Simulation summary

r²SCAN gives LaYP2 in P4/mmm a polycrystalline longitudinal sound velocity of 5.710 km s⁻¹, a transverse elastic wave velocity in the polycrystal of 3.393 km s⁻¹ and an elastic-constant Debye temperature T_D of 380.0 K. GGA-PBEsol gives WNbSi in Pmmn a polycrystalline longitudinal sound velocity of 5.812 km s⁻¹, a transverse elastic wave velocity in the polycrystal of 3.046 km s⁻¹ and an elastic-constant Debye temperature T_D of 406.7 K. GGA-PBEsol gives Ti₂FeSn₃ in Cmmm (remark: not the ground state) a polycrystalline longitudinal sound velocity of 4.830 km s⁻¹, a transverse elastic wave velocity in the polycrystal of 2.640 km s⁻¹ and an elastic-constant Debye temperature T_D of 322.1 K. r²SCAN gives Sr₄H₅F₃ in P-43m a polycrystalline longitudinal sound velocity of 5.118 km s⁻¹, a transverse elastic wave velocity in the polycrystal of 2.980 km s⁻¹ and an elastic-constant Debye temperature T_D of 386.8 K. GGA-PBEsol predicts that Na₂PdPtP₂S₈ in Fmmm has a polycrystalline longitudinal sound velocity of 3.421 km s⁻¹, a transverse elastic wave velocity in the polycrystal of 1.939 km s⁻¹ and an elastic-constant Debye temperature T_D of 225.3 K. GGA-PBEsol predicts that Sc₇Ti in P-6m2 has a polycrystalline longitudinal sound velocity of 5.755 km s⁻¹, a transverse elastic wave velocity in the polycrystal of 3.286 km s⁻¹ and an elastic-constant Debye temperature T_D of 384.8 K. rVV10 gives TlInCd₂F₄Cl₂ in I4mm a polycrystalline longitudinal sound velocity of 3.098 km s⁻¹, a transverse elastic wave velocity in the polycrystal of 1.351 km s⁻¹ and an elastic-constant Debye temperature T_D of 162.9 K. PET-OMat-S (machine-learned potential) predicts that TaPtAl in F-43m has a polycrystalline longitudinal sound velocity of 4.616 km s⁻¹, a transverse elastic wave velocity in the polycrystal of 2.385 km s⁻¹ and an elastic-constant Debye temperature T_D of 300.0 K. SevenNet-l3i5 (machine-learned potential) predicts that TaIrGe in F-43m has a polycrystalline longitudinal sound velocity of 4.117 km s⁻¹, a transverse elastic wave velocity in the polycrystal of 1.667 km s⁻¹ and an elastic-constant Debye temperature T_D of 213.7 K. r²SCAN predicts that EuMg₂Au in Cmcm has a polycrystalline longitudinal sound velocity of 3.380 km s⁻¹, a transverse elastic wave velocity in the polycrystal of 1.882 km s⁻¹ and an elastic-constant Debye temperature T_D of 214.3 K. PET-MAD-S 1.6 (machine-learned potential) predicts that ZrZnCuIn in F-43m has a polycrystalline longitudinal sound velocity of 4.105 km s⁻¹, a transverse elastic wave velocity in the polycrystal of 1.915 km s⁻¹ and an elastic-constant Debye temperature T_D of 249.7 K. SOGGA11 predicts that HfTi3Rh4As4 in P-43m has a polycrystalline longitudinal sound velocity of 5.406 km s⁻¹, a transverse elastic wave velocity in the polycrystal of 2.732 km s⁻¹ and an elastic-constant Debye temperature T_D of 351.2 K. GGA-PBEsol predicts that RbAuSeS in Pmc2₁ has a polycrystalline longitudinal sound velocity of 2.606 km s⁻¹, a transverse elastic wave velocity in the polycrystal of 1.426 km s⁻¹ and an elastic-constant Debye temperature T_D of 156.9 K. GGA-PBEsol predicts that Bi4O4TeS in Cmmm (remark: doubtful: it relaxed to a cell whose proportions differ from the given one's by over 8%) has a polycrystalline longitudinal sound velocity of 3.707 km s⁻¹, a transverse elastic wave velocity in the polycrystal of 1.883 km s⁻¹ and an elastic-constant Debye temperature T_D of 236.6 K. GGA-PBEsol predicts that CuCo₃Pt₂ in P2/m has a polycrystalline longitudinal sound velocity of 5.141 km s⁻¹, a transverse elastic wave velocity in the polycrystal of 2.764 km s⁻¹ and an elastic-constant Debye temperature T_D of 397.6 K. MACE-MPA-0 (machine-learned potential) gives TaRuNi₄ in F-43m a polycrystalline longitudinal sound velocity of 6.066 km s⁻¹, a transverse elastic wave velocity in the polycrystal of 3.152 km s⁻¹ and an elastic-constant Debye temperature T_D of 454.4 K. HSE predicts that PtSiGe in Pmn2₁ has a polycrystalline longitudinal sound velocity of 4.976 km s⁻¹, a transverse elastic wave velocity in the polycrystal of 2.705 km s⁻¹ and an elastic-constant Debye temperature T_D of 352.0 K. GGA-PBEsol gives TaNbV3 in Cm a polycrystalline longitudinal sound velocity of 4.910 km s⁻¹, a transverse elastic wave velocity in the polycrystal of 1.727 km s⁻¹ and an elastic-constant Debye temperature T_D of 237.5 K. GFN1-xTB (tight binding) gives Pd₇Cd in Fm-3m a polycrystalline longitudinal sound velocity of 3.626 km s⁻¹, a transverse elastic wave velocity in the polycrystal of 1.229 km s⁻¹ and an elastic-constant Debye temperature T_D of 165.4 K. r²SCAN predicts that MnFe3 in Pm-3m (remark: doubtful) has a polycrystalline longitudinal sound velocity of 7.640 km s⁻¹, a transverse elastic wave velocity in the polycrystal of 4.243 km s⁻¹ and an elastic-constant Debye temperature T_D of 652.1 K. GGA-PBEsol predicts that LaCo₂Al in R-3m (remark: doubtful: it relaxed to a cell whose proportions differ from the given one's by over 8%) has a polycrystalline longitudinal sound velocity of 4.680 km s⁻¹, a transverse elastic wave velocity in the polycrystal of 2.448 km s⁻¹ and an elastic-constant Debye temperature T_D of 310.7 K. HSE predicts that Ta₄Rh₃Au in I4/mmm has a polycrystalline longitudinal sound velocity of 4.840 km s⁻¹, a transverse elastic wave velocity in the polycrystal of 2.425 km s⁻¹ and an elastic-constant Debye temperature T_D of 322.5 K. GGA-PBEsol gives Y₂RuFeZn in Imm2 a polycrystalline longitudinal sound velocity of 4.606 km s⁻¹, a transverse elastic wave velocity in the polycrystal of 2.341 km s⁻¹ and an elastic-constant Debye temperature T_D of 294.2 K. DFT-LDA predicts that Mg₄ZnCdO₆ in C2/m has a polycrystalline longitudinal sound velocity of 7.699 km s⁻¹, a transverse elastic wave velocity in the polycrystal of 4.490 km s⁻¹ and an elastic-constant Debye temperature T_D of 691.8 K. GGA-PBEsol predicts that In₄GaP₄As in Imm2 has a polycrystalline longitudinal sound velocity of 4.785 km s⁻¹, a transverse elastic wave velocity in the polycrystal of 2.618 km s⁻¹ and an elastic-constant Debye temperature T_D of 298.1 K. GGA-PBEsol gives MgIn₄GaO₈ in R3m a polycrystalline longitudinal sound velocity of 5.800 km s⁻¹, a transverse elastic wave velocity in the polycrystal of 2.863 km s⁻¹ and an elastic-constant Debye temperature T_D of 407.9 K. GGA-PBEsol predicts that Zn₂VO₄ in C2/m has a polycrystalline longitudinal sound velocity of 5.273 km s⁻¹, a transverse elastic wave velocity in the polycrystal of 2.643 km s⁻¹ and an elastic-constant Debye temperature T_D of 394.9 K. GGA-PBEsol gives BaSrZn4 in Imm2 a polycrystalline longitudinal sound velocity of 3.083 km s⁻¹, a transverse elastic wave velocity in the polycrystal of 1.498 km s⁻¹ and an elastic-constant Debye temperature T_D of 174.7 K. MACE-MPA-0 (machine-learned potential) predicts that PdSn₂ in Fm-3m has a polycrystalline longitudinal sound velocity of 3.479 km s⁻¹, a transverse elastic wave velocity in the polycrystal of 1.534 km s⁻¹ and an elastic-constant Debye temperature T_D of 179.3 K. When PdSn2 (tetragonal, I41/acd) is measured, the Debye temperature is 172.2 K (calorimetric, low-temperature heat capacity). HSEsol gives ZrAgIn in F-43m a polycrystalline longitudinal sound velocity of 4.689 km s⁻¹, a transverse elastic wave velocity in the polycrystal of 2.505 km s⁻¹ and an elastic-constant Debye temperature T_D of 297.9 K. PET-MAD-S 1.6 (machine-learned potential) gives IrPTe in P2₁3 a polycrystalline longitudinal sound velocity of 5.171 km s⁻¹, a transverse elastic wave velocity in the polycrystal of 3.102 km s⁻¹ and an elastic-constant Debye temperature T_D of 385.4 K. GGA-PBEsol gives MoWV₈ in P-1 a polycrystalline longitudinal sound velocity of 5.739 km s⁻¹, a transverse elastic wave velocity in the polycrystal of 2.390 km s⁻¹ and an elastic-constant Debye temperature T_D of 338.6 K.